Computed values

| compound | symmetry | system | theory | remark | result | experiment |
|---|---|---|---|---|---|---|
| stannite-type CoCu2GeSe4 | - | - | r2SCAN | not the ground state | density of states within about 0.2 eV of the Fermi energy 0.093 states/eV per atom; degree of spin polarisation around EF -28.26 %; maximum atom-resolved spin moment 2.334 μB | - |
| Fe2PdMn6 | C2/m | - | optB88-vdW | not the ground state; doubtful | density of states within about 0.2 eV of the Fermi energy 1.253 states/eV per atom; degree of spin polarisation around EF 1.29 %; maximum atom-resolved spin moment 1.908 μB | - |
| rhombohedral LaRbSe2 | R-3m | in the unit cell of RbLaS2 | WC | - | orientationally averaged effective hole mass (harmonic average) 0.564 m_e | - |
| monoclinic NbSe2Te2Zr | C2/m | - | rVV10 | - | Nb-site bond length averaged over the 6 nearest neighbours 2.789 angstrom | - |
| monoclinic AlNa2NiO4 | P2/m | at 2 GPa | PBEsol+SOC | not the ground state | magnetic moment 0.0 Bohr magnetons per atom | - |
| monoclinic C10H10Cl4N2Pt | C2/m | at 3 GPa | r2SCAN+D3(BJ) | without LO-TO splitting | top zone-centre optical mode 3266 1/cm | - |
| SnGe8Si3 | P3m1 | - | PET-MAD-S 1.6 (machine-learned potential) | - | ΔHf 0.1 eV atom⁻¹ | - |
| Hf3Ti2S5Se5 | Cm | -3% biaxial strain in the (010) plane, other dimensions held | r2SCAN+D3(BJ) | - | mean nearest-neighbour distance 2.484 angstrom; shortest center-to-vertex distance in the Se coordination polyhedron 2.469 angstrom; d_max from Se to its first coordination shell 2.671 angstrom | - |
| monoclinic GeSi5Ti3 | C2 | - | r2SCAN | - | density of states within about 0.2 eV of the Fermi energy 0.390 states/eV per atom | - |
| rhombohedral AuPt | R-3m | - | SevenNet-l3i5 (machine-learned potential) | - | ΔHf 0.0 eV atom⁻¹ | - |
| tetragonal CaLaZn | I4mm | - | SevenNet-l3i5 (machine-learned potential) | - | atomic volume 31 Å³ per atom | - |
| cubic CSn2 | Fm-3m | - | WC | - | density of states within about 0.2 eV of the Fermi energy 0.283 states/eV per atom; average electron speed at the Fermi level 7.544 10⁵ m/s | - |
| hexagonal Al4Hf5 | P63/mcm | - | r2SCAN | - | ρ 9.662 g/cm^3; mean nearest-neighbour distance 2.819 angstrom; unit-cell edge length a 8.300 angstrom; lattice parameter c 5.763 angstrom; mean first-shell distance at the Hf site 3.056 angstrom | - |
| hexagonal Ag4SrZn | P-6m2 | under biaxial strain of +3% in the (0001) plane | rMS-RPBEl | - | density of states within about 0.2 eV of the Fermi energy 0.418 states/eV per atom; E_strained − E_unstrained 10.34 meV per atom; avg. in-plane stress (+ = tension) 2.492 GPa | - |
| Cu2CdSnS3Se | P1 | - | B3LYP | doubtful: it includes the strain energy of another functional's geometry | E − E(Cm order, 67% unlike pairs) 6.696 meV per atom | - |
| monoclinic O2SnZn | P21/m | - | rev-vdW-DF2 | - | ΔHf -1.3 eV atom⁻¹ | - |
| scheelite-type LuO4V | - | +1.5% [001]/[100] shear strain | HSE06 | - | calculated energy gap 4.1 eV | unstrained LuO4V (I41/amd): band gap 3.79 eV (normal-incidence reflectance maximum) |
| cubic N12P6SZn4 | I-43m | -1.5% uniaxial strain parallel to [111] | HSE06 | - | calculated minimum direct band gap 5.998 eV | - |
| orthorhombic N2OTaY | Ima2 | - | r2SCAN | - | calculated minimum direct band gap 1.872 eV | N2OTaY (alloy, Pnma): band gap 2.1 eV (diffuse reflectance) |
| Cu6SiGe | Pmm2 | -1% uniaxial strain along [100] | r2SCAN | - | d_max from Si to its first coordination shell 2.642 angstrom; mean transverse normal strain 0.355 % | - |
| tetragonal C2Mg | P42/mnm | biaxially strained by +1.6% in the (001) plane, cell otherwise fixed | MS2 | - | threshold energy for strong absorption (10 per micrometer) 4.767 eV; spectral reflectance at 589 nm 13.68 %; index of refraction at 589 nm 2.174; Im(ñ) at 589 nm 0.000; index of refraction at 193 nm 2.357; Im(ñ) at 193 nm 1.945 | - |
| monoclinic Fe3MnNi3Pt | Cm | +1.2% [010]/[001] shear strain | PBEsol | not the ground state | magnetic moment 1.5 Bohr magnetons per atom | - |
| KNaAl2Ge2 | P4mm | at 2 GPa | PBEsol | without LO-TO splitting | top zone-centre optical mode 334 1/cm | - |
| orthorhombic CuMg4O5 | Immm | - | PBEsol | - | ΔHf -2.3 eV atom⁻¹ | - |
| monoclinic Pb3Te5Zn2 | Cm | - | PET-OMat-S (machine-learned potential) | doubtful: it relaxed to a cell whose proportions differ from the given one's by over 8% | bulk elastic modulus 22 GPa | - |
| tetragonal Al3Fe2Mn | P4/mmm | - | r2SCAN | doubtful: it relaxed to a cell whose proportions differ from the given one's by over 8% | magnetic moment 1.2 Bohr magnetons per atom | - |
| monoclinic BaMgSr2Te4 | P2/m | 46% unlike-species pairs, P2/m ordering | CAM-B3LYP | - | calculated energy gap 4.6 eV | - |
| AgAu2Pb | Cmc21 | - | PBEsol | - | bulk elastic modulus 89 GPa | - |
| rhombohedral ordered Rb1.5KLi0.5Bi | R-3m | - | r2SCAN | - | elastic tensor component C33 29.15 GPa; elastic tensor component C44 2.29 GPa; ν_VRH 0.299 | - |
| monoclinic C5H5Cl3Ti | P21/m | at 2 GPa | r2SCAN+D3(BJ) | - | d_max from Ti to its first coordination shell 2.336 angstrom; volume change -11.46 % | - |
| monoclinic CaO8P2Ti | C2/m | - | PBEsol | - | calculated energy gap 2.4 eV | - |
| chalcopyrite As2CdSn | I-42d | under biaxial strain of +1.5% in the (001) plane | r2SCAN | - | E_strained − E_unstrained 2.484 meV per atom; avg. in-plane stress (+ = tension) 0.986 GPa | - |